At the GGA-PBEsol level, GaInAl2O6 (R3, no. 146) shows a softest optical mode frequency at q = 0 (negative if unstable) of 164.8 cm⁻¹.
According to MACE-MPA-0 (machine-learned potential), H2HgSiO4 (Pmc2_1, no. 26) has a softest optical mode frequency at q = 0 (negative if unstable) of -55.90 cm⁻¹.
At the GFN1-xTB (tight binding) level, Sn7C (P-43m, no. 215) (biaxially strained by -1.5% in the (001) plane) shows a softest optical mode frequency at q = 0 (negative if unstable) of -67.59 cm⁻¹.
According to SevenNet-0 (machine-learned potential), Hf2Mg3O7 (Cmc2_1, no. 36) has a softest optical mode frequency at q = 0 (negative if unstable) of -64.12 cm⁻¹.
According to rev-vdW-DF2, SnGe4SSe4 (C2/m, no. 12) has a softest optical mode frequency at q = 0 (negative if unstable) of -99.27 cm⁻¹.
At the PET-OMat-S (machine-learned potential) level, Cs2ScAgCl6 (P4/mmm) shows a softest optical mode frequency at q = 0 (negative if unstable) of 25.30 cm⁻¹.
At the CHGNet 0.3.0 (machine-learned potential) level, Be2Na2O3 (P2_1/c, no. 14) ([001], [010] shear strain component = +3.38%) shows a softest optical mode frequency at q = 0 (negative if unstable) of 102.3 cm⁻¹.
According to PET-OMat-S (machine-learned potential), Co3CrNb2 (P6_3/mmc, no. 194) has a softest optical mode frequency at q = 0 (negative if unstable) of 92.61 cm⁻¹.
According to PET-OMAD-S (machine-learned potential), ReWO6 (P4/mbm, no. 127) has a softest optical mode frequency at q = 0 (negative if unstable) of 37.07 cm⁻¹.
At the GGA-PBE level, ScBN2 (Cm, no. 8) shows a softest optical mode frequency at q = 0 (negative if unstable) of -490.0 cm⁻¹.
Experimentally, MgTiO3 (R-3) has a refractive index of 2.19 (geikielite (hexagonal), mean index). At the GGA-PBE level, geikielite (MgTiO3) (R-3) shows a softest optical mode frequency at q = 0 (negative if unstable) of 215.5 cm⁻¹, a ⟨ε_∞⟩ of 4.701, a mean long-wavelength refractive index of 2.168 and a birefringence n_∥ − n_⊥ relative to the optic axis of -0.306.
As measured, unstrained TiO2 (P42/mnm) has an electronic permittivity of 6.34 (average over crystal directions). As measured, unstrained TiO2 (phase not stated) has a refractive index of 2.71 (polymorph). As measured, unstrained TiO2 (rutile, P42/mnm) has a size of the birefringence of 0.287 (visible). According to GGA-PBEsol, titania (Fd-3m, no. 227) (biaxially strained by +3% in the (001) plane) has a softest optical mode frequency at q = 0 (negative if unstable) of 64.71 cm⁻¹, a ⟨ε_∞⟩ of 3.234, a mean long-wavelength refractive index of 1.798 and a birefringence n_∥ − n_⊥ relative to the optic axis of -0.073.
At the PET-MAD-S 1.6 (machine-learned potential) level, Ge3C (P3m1, no. 156) shows a softest optical mode frequency at q = 0 (negative if unstable) of 92.03 cm⁻¹.
According to optB88-vdW, hexagonal tungsten silicide has a softest optical mode frequency at q = 0 (negative if unstable) of 142.4 cm⁻¹.
At the GGA-PBEsol level, ordered GaSe0.25S0.75 (Pm, no. 6) shows a softest optical mode frequency at q = 0 (negative if unstable) of 61.28 cm⁻¹.
According to PET-OMat-S (machine-learned potential), WRuO5 (Amm2, no. 38) has a softest optical mode frequency at q = 0 (negative if unstable) of 99.36 cm⁻¹.
At the r²SCAN level, NbVC2 (P-6m2, no. 187) shows a softest optical mode frequency at q = 0 (negative if unstable) of 192.2 cm⁻¹.
According to GGA-PBE, CuPt-ordered Ga0.5Al0.5As has a softest optical mode frequency at q = 0 (negative if unstable) of 65.64 cm⁻¹.
According to GGA-PBE, InGaPSb (Pmm2, no. 25) ((001) biaxial strain, ε_∥ = +2%, ε_⊥ = 0) has a softest optical mode frequency at q = 0 (negative if unstable) of 59.01 cm⁻¹.
At the GGA-PBEsol level, Al2TaTi (Pmmm, no. 47) shows a softest optical mode frequency at q = 0 (negative if unstable) of 89.45 cm⁻¹.
As measured, unstrained GaP (F-43m) has an electronic permittivity of 9.1 (300 K) and a refractive index of 3.31 (visible). At the GGA-PBE level, zinc-blende gallium(III) phosphide ((001) biaxial strain, ε_∥ = -3%, ε_⊥ = 0) shows a softest optical mode frequency at q = 0 (negative if unstable) of 369.5 cm⁻¹, a ⟨ε_∞⟩ of 10.20 and a mean long-wavelength refractive index of 3.193.
At the GGA-PBE level, SnZnO2 (P3m1) shows a softest optical mode frequency at q = 0 (negative if unstable) of 53.23 cm⁻¹.
At the SevenNet-0 (machine-learned potential) level, Al2GaAsSb2 (P3m1, no. 156) (biaxially strained by -0.75% in the (0001) plane) shows a softest optical mode frequency at q = 0 (negative if unstable) of 45.42 cm⁻¹.
At the MEAM (force field) level, Ni12FeMn3 (P4/mmm, no. 123) shows a softest optical mode frequency at q = 0 (negative if unstable) of 77.20 cm⁻¹.
At the r²SCAN level, NbPbAsO6 (P312, no. 149) shows a softest optical mode frequency at q = 0 (negative if unstable) of -43.27 cm⁻¹.
According to CHGNet 0.3.0 (machine-learned potential), Al3Co (Pm-3m, no. 221) (uniaxially strained by +3% along [111], zero transverse strain) has a softest optical mode frequency at q = 0 (negative if unstable) of -154.6 cm⁻¹.
At the PET-OMat-S (machine-learned potential) level, beta-quartz GeO2 (P6222) shows a softest optical mode frequency at q = 0 (negative if unstable) of -148.0 cm⁻¹.
At the PET-OMat-S (machine-learned potential) level, TaWRh6 (P4/mmm) shows a softest optical mode frequency at q = 0 (negative if unstable) of 104.5 cm⁻¹.
According to PET-OMat-S (machine-learned potential), Co3IrSi4 (R3) has a softest optical mode frequency at q = 0 (negative if unstable) of 121.1 cm⁻¹.
At the MACE-MPA-0 (machine-learned potential) level, Hf2AlKO6 (Fm-3m, no. 225) shows a softest optical mode frequency at q = 0 (negative if unstable) of -257.1 cm⁻¹.
According to GGA-PBEsol, MoNbN2 (P-6m2, no. 187) has a softest optical mode frequency at q = 0 (negative if unstable) of 185.5 cm⁻¹.
According to PET-MAD-S 1.6+D3(BJ) (machine-learned potential), Al3GaAs3Sb (R3m, no. 160) has a softest optical mode frequency at q = 0 (negative if unstable) of 45.97 cm⁻¹.